Calculated properties

Calculations on CsHF in C2/m (-0.75% uniaxial strain along [100]) with vdW-DF3-opt1 yield a volume of 21 Å³ per atom.
Measurements on Sn3PO4F3 (R3) find a volume of 17.34 Å³/atom (diffraction). Calculations on Sn3PO4F3 in R3 with r2SCAN yield a volume of 17 Å³ per atom.
With r2SCAN+SOC, we obtain for In2AlAsSb2 in P3m1 (-1% biaxial strain in the (0001) plane) a volume of 30 Å³ per atom.
Experimentally, unstrained Sb2Se2Te (R3m) has a volume of 28.79 Å³/atom (diffraction). Calculations on Sb2Se2Te in R-3m (-3% uniaxial strain along [11-20]) with HSE06+D3(BJ) yield a volume of 27 Å³ per atom.
With SevenNet-l3i5 (machine-learned potential), we obtain for cubic LiPtScSi in #216 (-1% biaxial strain parallel to (001)) a volume of 15 Å³ per atom.
When unstrained Cu2ZnGeSe4 (I-42m) is measured, the volume is 21.73 Å³/atom (diffraction). With PBEsol, we obtain for stannite copper zinc germanium selenide (+1% biaxial strain parallel to (001)) a volume of 22 Å³ per atom.
With HSE06, we obtain for orthorhombic AsNiSc2 in #38 (-2% biaxial strain parallel to (001)) a volume of 17 Å³ per atom.
With r2SCAN, we obtain for InGaAsSb in Pmm2 (-3% uniaxial strain along [100]) a volume of 28 Å³ per atom.